Li₃DyS₃ [P3̄1m], compare: mixture by DFT-LDA (remark: 4f levels left out) → DFT-LDA bandgap Eg 2.56 eV
WNiP [P6̄2m], compare: mixture by DFT-LDA → DFT-LDA bandgap Eg 0.00 eV
cubic Laves phase YCo2 [Fd-3m], compare: mixture by DFT-LDA → DFT-LDA bandgap Eg 0.00 eV [experiment: band gap = 0 eV (a metal, no gap)]
LaIr₃B₂ [P6/mmm], compare: mixture by DFT-LDA → DFT-LDA bandgap Eg 0.00 eV [experiment: band gap = 0 eV (a metal, no gap)]